crystal  space group  system  functional  remark  work function [eV]  experimental value
manganese palladium telluride MnPdTe2  P-3m1  (11-20) face, film thickness 6.2 Å  PW91  -  4.68  -
niobium boride Nb3B2  P4/mbm  (100) face, film thickness 12.4 Å  PBE  -  3.86  Nb3B2 (P4/mbm): work function = 3.37 eV (298 K)
GeC5Si2(010) surface  Cm  film thickness 7.5 Å  r2SCAN  -  5.05  -
vanadium nickel fluoride VNiF  R3m  (11-20) face, film thickness 6.6 Å  PBE  -  3.91  -
ordered NbW0.5Mo1.5(010) surface  Cmm2  film thickness 4.5 Å  PBE  -  4.46  -
tantalum carbide TaC  P6_3mc  (11-20) face, film thickness 5.1 Å  PBEsol  -  3.94  TaC (Fm-3m): work function = 3.8 eV
Ru2NiCu intermetallic  R-3m  (11-20) face, film thickness 5.2 Å  PBE  -  4.16  -
titanium iridium oxide TiIrO4  I-4m2  (100) face, film thickness 7.7 Å  PBEsol  -  5.88  -
nickel sulfide Ni3S2  -  (10-11)-oriented slab, t ≈ 8 Å, outermost Ni atoms replaced with Cr  LDA  -  4.19  -
TaWS3Se  -  Br replacing Se in a sheet, with 25% bromine  LDA  doubtful  5.57  -
HfSeTe  P3m1  nanosheet, 2-layer stack  PBE  doubtful  4.32  -
fcc Au(111) surface  -  film thickness 14.5 Å  PBE  -  5.19  work function = 5.31 eV ((111) face)